Calculated properties

## trigonal BeZn<sub>2</sub>S<sub>3</sub> (P3m1, #156)
GW (G₀W₀@PBE) results
calculated E<sub>g</sub>^dir: 4.124 eV

## tetragonal Al<sub>2</sub>BP<sub>3</sub> (I-4m2, #119), +0.5% [100] uniaxial strain
GGA-PBEsol results
calculated E<sub>g</sub>^dir: 0.861 eV

## InP (indium(III) phosphide), +1.5% (001) biaxial strain, out-of-plane dimension fixed
GW (G₀W₀@LDA) results
calculated E<sub>g</sub>^dir: 1.020 eV
measured: unstrained InP (sphalerite, F-43m): band gap = 1.35 eV (at Γ)

## AlPO4 (I-4)
PBE0 results
calculated E<sub>g</sub>^dir: 8.304 eV

## BN (Fmm2), +3% biaxial strain in the (010) plane, other dimensions held
mBJ results
calculated E<sub>g</sub>^dir: 6.091 eV
measured: BN (hexagonal (layered), P63/mmc): smallest direct gap = 6.42 eV (film, 300 K, photocurrent excitation spectroscopy)

## tetragonal SnSi<sub>3</sub> (P-4m2, #115)
HSE results
calculated E<sub>g</sub>^dir: 1.066 eV

## tetragonal MgZnTe<sub>2</sub> (P-4m2, #115), -4.5% (001) biaxial strain, out-of-plane dimension fixed
HSE results
calculated E<sub>g</sub>^dir: 2.823 eV

## alpha-quartz SiO2 (P3121), +1% biaxial strain in the (0001) plane
HSE06@PBE results
calculated E<sub>g</sub>^dir: 7.926 eV
measured: unstrained SiO2 (P42/mnm): optical gap = 8.75 eV (single crystal, 290 K, optical absorption threshold)

## alpha-boron suboxide
HSE results
calculated E<sub>g</sub>^dir: 2.832 eV

## tetragonal GaBAs<sub>2</sub> (P-4m2, #115)
HSE results
calculated E<sub>g</sub>^dir: 1.338 eV

## half-Heusler LiZnAs (F-43m), at 8 GPa
PBEsol+U results
calculated E<sub>g</sub>^dir: 1.539 eV
measured: LiZnAs (F-43m) at ambient pressure: band gap = 1.51 eV (300 K, optical absorption edge)

## beta-strontium cyanamide, (0001) in-plane biaxial strain of +0.8%
HSE06@PBE results
calculated E<sub>g</sub>^dir: 5.349 eV

## tetragonal CdZn<sub>2</sub>SSe<sub>2</sub> (I-4m2, #119), same cell size and shape as MgZn<sub>2</sub>SSe<sub>2</sub>
HSE06@PBE results
calculated E<sub>g</sub>^dir: 2.190 eV

## trigonal SrBi<sub>2</sub>O<sub>6</sub> (P-31m, #162), same cell size and shape as SrSb<sub>2</sub>O<sub>6</sub>
HSE06@PBE results
calculated E<sub>g</sub>^dir: 3.636 eV

## tetragonal barium peroxide (I4/mmm, #139), shear strain of +1.5% between the [110] and [001] directions
HSE06@PBE results
calculated E<sub>g</sub>^dir: 3.952 eV

## hexagonal zinc(II) selenide
B3LYP results
calculated E<sub>g</sub>^dir: 2.806 eV
measured: band gap = 2.8 eV (wurtzite, 300 K, direct)